| compound | symmetry | case | functional | remark | computed electronic band gap [eV] | measured |
|---|---|---|---|---|---|---|
| hexagonal SiC | P6₃mc, no. 186 | -0.5% (0001) biaxial strain | HSE06@PBE | - | 2.89 | unstrained SiC (2H, P63mc): band gap 3.3 eV |
| hexagonal AlB₅Sb₆ | P6̄m2, no. 187 | - | HSE | - | 0.00 | - |
| paraelectric LiNbO3 | R-3c | -1% biaxial strain in the (0001) plane | HSE06@PBE | - | 4.47 | unstrained LiNbO3 (R3c): band gap 4.0 eV (approximate value) |
| SnSSe | P63mc | +1.6% biaxial strain in the (0001) plane | r2SCAN+D3(BJ) | - | 0.71 | SnSSe (alloy, P-3m1): band gap 1.59 eV (nanostructure, diffuse reflectance) |
| trigonal WMo₃S₃Se₅ | P3m1, no. 156 | - | LDA | - | 0.28 | - |
| GaN | P63/mmc | at 10 GPa | GW (G0W0@PBE) | - | 2.91 | GaN (2H, P63mc) at ambient pressure: band gap 3.44 eV (direct) |
| TaRe2S5Se | - | sheet, -1.2% uniaxial strain in its plane, at right angles to a shortest lattice vector | GGA-PBE | - | 0.00 | - |
| Cs2SnBr6 | Fm-3m | on the lattice of Cs2SnI6 | HSE06@PBE | - | 2.80 | - |
| trigonal MgCd₃Zn₂S₆ (magnesium cadmium zinc sulfide) | P3m1, no. 156 | - | HSE06@PBE | - | 2.27 | - |
| B20 RuGe | - | at 3 GPa | GLLB-SC | - | 0.16 | RuGe (B20 cubic, P213) at ambient pressure: band gap 0.15 eV (ceramic, electrical resistivity) |
| wurtzite GaSb | - | - | WC | doubtful: so small a gap may close between the k-points | 0.02 | GaSb (P63mc): band gap 0.84 eV (nanostructure, monochromated valence EELS onset) |
| rutile GeO2 | P42/mnm | started as Pnnm | HSE06@PBE | - | 3.17 | optical gap 5.35 eV (rutile, direct-allowed transition) |
| alpha-GeS | Pnma | - | LDA | - | 0.75 | band gap 1.59 eV (single crystal, room-temperature absorption) |
| orthorhombic BaSrZr₂O₆ (barium strontium zirconium oxide) | Amm2, no. 38 | -1.5% (100) biaxial strain | SCAN | - | 3.81 | - |
| trigonal BaSb₂O₆ | P3̄1m, no. 162 | - | HSE06@PBE | - | 4.72 | - |
| orthorhombic intermetallic PtAgCuAl | Pmmm, no. 47 | - | LAK | - | 0.00 | - |
| trigonal In₂GaAl₃N₆ (indium gallium aluminum nitride) | P3m1, no. 156 | - | GGA-PBEsol | - | 1.00 | - |
| trigonal Hg₄S₂SeTe | P3m1, no. 156 | ordering with P3m1 symmetry, 10% of pairs unlike | PBE0 | - | 0.28 | - |
| CuBr (copper bromide) | - | free-standing 2D crystal | HSE | - | 3.25 | - |
| trigonal ZnGe₂SnO₅ | P3m1, no. 156 | - | HSE | - | 0.00 | - |
| tetragonal NiPb₃P₄ (nickel lead phosphide) | I4̄2m, no. 121 | at 4 GPa | LDA | - | 0.00 | - |
| orthorhombic Mo₃ReS₈ (molybdenum rhenium sulfide) | Imm2, no. 44 | -0.5% (010) biaxial strain | vdW-DF | - | 0.00 | - |
| layered hexagonal AlN | P63/mmc | - | LDA | - | 3.83 | AlN (hexagonal): band gap 6.2 eV (300 K, direct) |
| hexagonal WMoS₄ (tungsten molybdenum sulfide) | P6̄m2, no. 187 | -1.5% (0001) biaxial strain | LDA | - | 0.78 | unstrained WMoS4 (alloy, P63/mmc): band gap 1.4 eV (photoluminescence at ambient conditions) |